[GGA-PBE] ZrWSe5 in I4mm, pressure: 1.5 GPa (remark: doubtful): density of states within about 0.2 eV of the Fermi level = 0.549 states/eV per atom
[WC] platinum (Pt) in Im-3m: density of states within about 0.2 eV of the Fermi level = 0.989 states/eV per atom, mean Fermi velocity = 6.663 10⁵ m/s
[GFN1-xTB (tight binding)] SiGe in P6_3/mmc: density of states within about 0.2 eV of the Fermi level = 0.468 states/eV per atom, mean Fermi velocity = 6.437 10⁵ m/s, energy relative to the Pm structure = 381.3 meV/atom
[DFT-LDA] Te in Pm-3m, +1% biaxial strain in the (001) plane: density of states within about 0.2 eV of the Fermi level = 0.554 states/eV per atom, mean Fermi velocity = 15.71 10⁵ m/s, mean in-plane stress, positive in tension = 1.189 GPa
[PW91] Sn2S3Se in P3m1 (remark: doubtful): density of states within about 0.2 eV of the Fermi level = 0.161 states/eV per atom
[WC] FeCoNi2 in F-43m, pressure: 9 GPa: density of states within about 0.2 eV of the Fermi level = 1.092 states/eV per atom, mean Fermi velocity = 2.230 10⁵ m/s, spin polarisation near the Fermi level = -64.59 %, largest spin moment on one atom = 2.643 μB
[r2SCAN meta-GGA] NaFeNb2O6 in P4/mmm: density of states within about 0.2 eV of the Fermi level = 0.361 states/eV per atom, spin polarisation near the Fermi level = -58.67 %, largest spin moment on one atom = 3.302 μB
[WC] BaCoSO in Cmcm: density of states within about 0.2 eV of the Fermi level = 0.556 states/eV per atom, spin polarisation near the Fermi level = -83.40 %, largest spin moment on one atom = 2.377 μB; vs lab value: ordered moment 2.75 μB (orthorhombic, BaZnSO type, for Co, neutron powder diffraction)
[r2SCAN meta-GGA] MoFeAl6 in C2/m, +2.4% (100) biaxial strain: density of states within about 0.2 eV of the Fermi level = 0.392 states/eV per atom
[GGA-PBEsol] Re3Co5 in Pmm2, +2.4% biaxial strain in the (010) plane: density of states within about 0.2 eV of the Fermi level = 1.045 states/eV per atom, spin polarisation near the Fermi level = -19.67 %, largest spin moment on one atom = 1.359 μB, mean in-plane stress, positive in tension = 12.08 GPa
[r2SCAN meta-GGA] TaRhIr2 in P4/mmm: density of states within about 0.2 eV of the Fermi level = 0.351 states/eV per atom, mean Fermi velocity = 6.462 10⁵ m/s
[r2SCAN meta-GGA] CsInMoS4 in F-43m, cell parameters taken from CsLiMoS4: density of states within about 0.2 eV of the Fermi level = 0.788 states/eV per atom